orthorhombic Li2GeSe2S (Cmc2_1, no. 36); r2SCAN+rVV10; compression modulus 34 GPa
NbNi4IrCuTe2 (C2/m); r2SCAN; compression modulus 125 GPa
monoclinic Zn24S23 (Pm, no. 6); LDA; compression modulus 81 GPa
tetragonal AcRuSi (P4/nmm, no. 129); r2SCAN; compression modulus 49 GPa
RhPd2Al2Bi (P4/nmm); PBEsol; compression modulus 104 GPa
Ti3W2PtB8 (Pmmm); r2SCAN; compression modulus 289 GPa
orthorhombic Cr2Mo3O12 (chromium molybdate) (Pbcn, no. 60); r2SCAN; compression modulus 60 GPa; vs experiment: Cr2Mo3O12 (monoclinic P2_1/a (alpha), P21/c): bulk modulus 28.7 GPa (high-pressure synchrotron powder XRD)
cubic Sc3Ni8Si4 (Fm-3m, no. 225); r2SCAN; compression modulus 177 GPa
tetragonal LaYbAsTe (P4/mmm, no. 123); r2SCAN+rVV10; compression modulus 58 GPa
tetragonal KNiO2 (I-42d, no. 122); r2SCAN+U; compression modulus 65 GPa
triclinic FeO (iron(II) oxide) (P-1, no. 2); r2SCAN+U+rVV10; compression modulus 171 GPa; vs experiment: FeO (wüstite, Fm-3m): bulk modulus 150 GPa (isothermal, diamond-anvil XRD)
trigonal Nb3V9Au6C8 (P31m, no. 157); r2SCAN; compression modulus 202 GPa